DFT results

Calculations on InGa$_2$Al$_2$Sb$_5$ in R3m with PBEsol yield a cell volume per atom of 30.1 Å³ per atom.

With SevenNet-l3i5 (machine-learned potential), we obtain for Ni$_6$As$_2$P in P$\bar{6}$ a cell volume per atom of 12.2 Å³ per atom.

Calculations on BaSrZr$_2$O$_6$ in Pmm2 ([100] axis strained uniaxially by -3%) with rigid-ion Morse (force field) (remark: doubtful) yield a cell volume per atom of 14.3 Å³ per atom.

Calculations on SrCuO2 in Cmcm (-1% biaxial strain in the (001) plane) with PET-OMAD-S (machine-learned potential) yield a cell volume per atom of 13.8 Å³ per atom.

With WC, we obtain for SrS$_2$ in I4/mcm a cell volume per atom of 23.3 Å³ per atom.

With PBEsol, we obtain for Y$_3$AlO$_6$ in Cm ((001) plane strained biaxially by -1.2%) a cell volume per atom of 13.6 Å³ per atom.

Calculations on Pb$_6$S$_3$SeTe$_2$ in P2/m with PBE yield a cell volume per atom of 30.4 Å³ per atom.

Calculations on NbMo3C2N2 in Pm (-2.4% biaxial strain in the (010) plane) with r2SCAN yield a cell volume per atom of 10.2 Å³ per atom.

Calculations on MnNiCl$_4$ in Cmmm with PBE yield a cell volume per atom of 20.7 Å³ per atom.

With GFN1-xTB (tight binding), we obtain for Si$_4$Ge$_3$C in P$\bar{4}$3m a cell volume per atom of 19.5 Å³ per atom.

With PBE, we obtain for CoPtPdMn in Pmmm (remark: not the ground state) a cell volume per atom of 14.0 Å³ per atom.

With r2SCAN, we obtain for InGaSb$_2$ in P3m1 a cell volume per atom of 32.0 Å³ per atom.

Calculations on Zn3TeO6 in R3 (-3.6% biaxial strain in the (0001) plane) with PBEsol yield a cell volume per atom of 10.4 Å³ per atom. Experiment gives unstrained Zn3TeO6 (C2/c) a volume of 11.32 Å³/atom (293 K, diffraction).

Calculations on Zr$_3$TaAl$_2$C$_2$ in P3m1 with r2SCAN yield a cell volume per atom of 16.5 Å³ per atom.

With LDA, we obtain for Al$_3$B$_5$As$_8$ in Pm (at a pressure of 2 GPa) a cell volume per atom of 16.0 Å³ per atom.

Calculations on beta-TiPt with PBEsol yield a cell volume per atom of 15.5 Å³ per atom. In experiments on TiPt (Pm-3m), the volume is 16.26 Å³/atom (diffraction).